Simulation summary

When substitutional boron on the carbon site in α-tantalum hemicarbide (space group P-3m1, #164) (1 in 9) is calculated with DFT (PBEsol), the unit-cell parameter a is 3.102 Å, the unit-cell edge length c is 4.939 Å, the ⟨dNN⟩ (dopant site, 6-fold coordination) is 2.210 Å and the relative change in volume per atom is 0.556 %. We ran r2SCAN meta-GGA on SnSi13 (space group R3, #146) and found that its unit-cell parameter a is 10.32 Å and its unit-cell edge length c is 9.561 Å. We ran DFT (PBEsol) on substitutional carbon on the nitrogen site (site 1 of 8) in Ge3Si3N8 (space group Pm, #6) (6.25% C) and found that its unit-cell parameter a is 7.903 Å, its unit-cell edge length b is 3.000 Å, its unit-cell edge length c is 7.937 Å, its ⟨dNN⟩ (dopant site, 3-fold coordination) is 1.844 Å and its relative change in volume per atom is 1.376 %. We ran DFT (PBE) on substitutional cadmium on the indium site in AlInSb2 (space group R3m, #160) (1 in 7) and found that its unit-cell parameter a is 4.526 Å, its unit-cell edge length c is 22.33 Å, its ⟨dNN⟩ (dopant site, 4-fold coordination) is 2.802 Å and its relative change in volume per atom is -0.415 %. We ran PBE+D3(BJ) on substitutional lithium on the beryllium site in BeI2 (beryllium iodide) (space group C2/c, #15) (1 in 10) and found that its unit-cell parameter a is 8.367 Å, its unit-cell edge length b is 11.24 Å, its unit-cell edge length c is 5.802 Å, its ⟨dNN⟩ (dopant site, 4-fold coordination) is 2.663 Å and its relative change in volume per atom is -1.462 %. When CoNiSi (Pnma) is measured, a = 4.964 Å (powder, Guinier X-ray diffraction, on the paper's own axes). When CoNiSi (space group Pnma) is calculated with DFT (PBEsol), the unit-cell parameter a is 4.909 Å, the unit-cell edge length b is 3.643 Å, the unit-cell edge length c is 6.986 Å, the crystallographic density Dx is 7.747 g cm⁻³, the mean distance to the closest neighbouring atom is 2.282 Å and the minimum atomic pair distance r_min is 2.279 Å. We ran DFT-LDA on substitutional bismuth on the tellurium site in PbTe (lead(II) telluride) (space group Fm-3m, #225) (1 in 16) and found that its unit-cell parameter a is 6.372 Å, its ⟨dNN⟩ (dopant site, 6-fold coordination) is 3.160 Å and its relative change in volume per atom is -0.482 %. We ran PBE+D3(BJ) on Sn4S4Te3Se (space group P3m1, #156) and found that its unit-cell parameter a is 7.666 Å, its unit-cell edge length c is 6.102 Å, its crystallographic density Dx is 5.695 g cm⁻³, its mean distance to the closest neighbouring atom is 2.715 Å and its average spacing between adjacent layers is 6.102 Å. When Zr2SrBaO6 (space group I-42m, #121) is calculated with DFT (PBEsol), the unit-cell parameter a is 5.815 Å, the unit-cell edge length c is 8.377 Å, the crystallographic density Dx is 5.902 g cm⁻³, the mean distance to the closest neighbouring atom is 2.211 Å and the minimum atomic pair distance r_min is 2.093 Å. When V substituting for Ti in cubic SrTiO3 (space group Pm-3m) (1 in 8) is calculated with DFT (PBEsol), the unit-cell parameter a is 3.886 Å, the ⟨dNN⟩ (dopant site, 6-fold coordination) is 1.908 Å and the relative change in volume per atom is -0.735 %. In the lab, NiTe2 (P-3m1) shows a = 3.83, c = 5.25 Å (melonite). We ran DFT (PBEsol) on CdI2-type nickel ditelluride and found that its unit-cell parameter a is 3.852 Å and its unit-cell edge length c is 5.110 Å. We ran DFT (PBEsol) on substitutional cerium on the silicon site in β-silicon nitride (space group P6_3/m, #176) (1 in 12) and found that its unit-cell parameter a is 7.812 Å, its unit-cell edge length c is 2.979 Å, its ⟨dNN⟩ (dopant site, 4-fold coordination) is 2.118 Å and its relative change in volume per atom is 6.365 %.